{"compound": "In2MoO4(TeO3)2", "space_group": "P2_1/c, No. 14", "system": "H interstitial defect (H_i)", "method": "r2SCAN+rVV10 with HSE06 band edges", "zero-phonon line (ZPL) for hole capture at q = 0 [eV]": 2.66, "structural relaxation energy after a defect of charge 0 captures a hole [eV]": 0.96, "mean phonon energy E_ph for capture of a hole by the 0 charge state [meV]": 76, "Huang–Rhys factor S (lower bound, hole capture, q = 0)": 12.7, "ΔE_b (classical, nonradiative hole capture, q = 0) [eV]": 0.75, "free-to-bound emission peak (radiative hole capture, initial q = 0) [eV]": 1.69}
{"compound": "gamma-GaSe", "space_group": "R3m, No. 160", "system": "(0001) surface, top layer Se, then Ga, from the bulk band edges", "expt.": "GaSe (P-6m2): ionisation energy 5.4 eV (ultraviolet photoemission in ultrahigh vacuum)", "method": "r2SCAN+rVV10", "valence band maximum below the vacuum level [eV]": 5.26}
{"compound": "(YxSc1−x)2Si2O7 (x = 0.65)", "space_group": "C2/m, No. 12", "system": "chemically disordered alloy", "method": "r²SCAN", "remark": "The cell didn't keep the structure that is given, since the atoms of one kind of site moved 0.11 Å together, so its values are those of a distorted form", "volume [Å3/atom]": 12.4}
{"compound": "AlN", "system": "substitutional W on the Al site (W_Al)", "method": "r2SCAN with HSE06 band edges", "zero-phonon line (ZPL) for electron capture at q = +2 [eV]": 3.25, "Franck-Condon shift d_FC for capture of an electron by a center of charge +2 [eV]": 0.77, "average phonon energy for electron capture in charge state +2 [meV]": 97, "HR factor S, lower limit (e⁻ capture, charge state +2)": 8.0, "classical ΔE_b for nonradiative electron capture at charge +2 [eV]": 1.99, "peak emission energy E_em for electron capture at charge +2 (if radiative) [eV]": 2.48}
{"compound": "AgPtGaO4", "space_group": "Imma", "system": "(101) surface, ending in Ga over Ag, from the bulk band edges", "method": "r²SCAN", "electron affinity χ [eV]": 4.48}
{"compound": "orthorhombic antiperovskite Ba3SiO", "system": "(001) surface, top layer 2 Ba, then Ba, from the bulk band edges", "method": "r2SCAN+rVV10", "valence band maximum below the vacuum level [eV]": 1.86}
{"compound": "perovskite NaNiF3", "system": "(001) surface, top layer 2 F, then F", "method": "r2SCAN+U", "outward displacement of the outermost F atoms relative to the slab centre [Å]": -0.16}
{"compound": "Li3NbO4", "space_group": "I-43m", "system": "(110) surface, ending in Li2O2 over Li2Nb", "method": "r²SCAN", "directionally averaged tensile surface stress [N/m]": -0.1}
{"compound": "HfOS", "space_group": "P2_13, No. 198", "system": "substitutional F on the S site (F_S)", "method": "r2SCAN with HSE06 band edges", "(+/0) charge transition level above the VBM [eV]": 3.96, "(+/0) charge transition level below the CBM [eV]": 0.05}
{"compound": "KCuS", "space_group": "Pnma", "system": "Zn on Cu's site, in the growth that favours it most", "method": "r2SCAN+rVV10 with HSE06 band edges", "E_f(q = +1, E_F = E_VBM) [eV]": 0.30, "E_f(q = 0, E_F = E_VBM) [eV]": 2.25, "E_f(q = -1, E_F = E_VBM) [eV]": 4.71}
{"compound": "La2PtBr2", "space_group": "R-3m, No. 166", "method": "r2SCAN+rVV10", "geometric thickness of one layer (without vdW radii) [Å]": 7.34, "relaxation strain of the exfoliated layer [%]": 0.0, "centre-to-centre layer separation in the crystal [Å]": 10.37, "minimum interlayer atom–atom distance [Å]": 3.89}
{"compound": "CsTmS2", "space_group": "R-3m, No. 166", "system": "substitutional N on the S site (N_S)", "method": "r2SCAN+rVV10 with HSE06 band edges", "FWHM at 300 K of the luminescence from electron capture by a centre of charge 0 [eV]": 0.47}
{"compound": "Ca3Sn2O7", "space_group": "Cmc2_1, No. 36", "system": "(010) surface, top layer 4 O, then 3 O, from the bulk band edges", "method": "HSE", "valence band maximum below the vacuum level [eV]": 7.19}
{"compound": "SrCu4Sn2", "space_group": "I4/mcm, No. 140", "system": "dilute Al impurity", "method": "r²SCAN", "remark": "it replaces Sn", "solution energy at the solubility limit [eV]": 0.45, "ΔV on adding the solute [Å³ per solute atom]": -6.8}
{"compound": "Y3MnB7", "space_group": "Cmcm, No. 63", "system": "(100) surface, top layer Y3MnB7, then Y3MnB7", "method": "r²SCAN", "WF [eV]": 3.64}
{"compound": "Na2Mn3Cl8", "space_group": "R-3m, No. 166", "system": "(10-11) surface, top layer half a layer of Cl, then Na, from the bulk band edges", "method": "HSE", "electron affinity χ [eV]": 2.83}
{"compound": "RbLiHfS3", "space_group": "Cmcm, No. 63", "system": "substitutional N on the S site (N_S), Wyckoff position 8f (0, 0.38, 0.54)", "method": "r2SCAN with HSE06 band edges", "number of unpaired spins in charge state +2": 1, "number of unpaired spins in charge state +1": 0.00, "number of unpaired spins in charge state -1": 0.00}
{"compound": "BaCu2SnS4", "space_group": "P3_121, No. 152", "system": "(10-11) surface, top layer half a layer of Ba, then S", "method": "r²SCAN", "directionally averaged tensile surface stress [N/m]": 0.1}
{"compound": "NH4CsF2", "space_group": "Pnma, No. 62", "system": "F antisite on the N site (F_N)", "method": "DD-RSH-CAM", "remark": "further charges may be stable", "(2+/0) charge transition level above the VBM [eV]": 7.37, "(2+/0) charge transition level below the CBM [eV]": 4.18}
{"compound": "orthorhombic SmTiO3", "system": "(100) surface, top layer 2 O, then Sm, from the bulk band edges", "method": "HSE", "remark": "4f levels left out", "electron affinity χ [eV]": 1.78}
{"compound": "anatase TiO2", "space_group": "I4_1/amd, No. 141", "system": "substitutional Al on the Ti site adjacent to a vacant O site (Al_Ti–Va_O)", "method": "HSE", "remark": "shallow levels aren't counted", "max. stable charge state [e]": 2, "lower limit of the stable charge-state range [e]": 1}
{"compound": "brannerite-type ZnV2O6", "space_group": "C2/m", "system": "Al on Zn's site", "method": "r2SCAN with HSE06 band edges", "remark": "further charges may be stable", "(+/0) charge transition level above the VBM [eV]": 3.12, "(+/0) charge transition level below the CBM [eV]": 0.70}
{"compound": "Sc2GeTe4", "space_group": "C2/m, No. 12", "system": "neutral vacant Sc site (Va_Sc), at the Sc-rich extreme", "method": "r2SCAN+rVV10", "E_form [eV]": 4.45}
{"compound": "AgCuCdSnSe4", "space_group": "I-4, No. 82", "system": "substitutional In on the Cd site (In_Cd), defect formation energy minimized over growth conditions", "method": "r2SCAN+rVV10 with HSE06 band edges", "E_f(q = +1, E_F = E_VBM) [eV]": -0.22, "E_f(q = 0, E_F = E_VBM) [eV]": 0.38}